Computed values

| Formula | Space group | Method | Remark | Theoretical minimum direct energy gap [eV] | experimental value |
|---|---|---|---|---|---|
| orthorhombic neodymium scandate (NdScO3) | Pnma, #62 | r²SCAN | 4f levels left out | 4.91 | NdScO3 (Pnma): band gap 5.52 eV (film, ellipsometry) |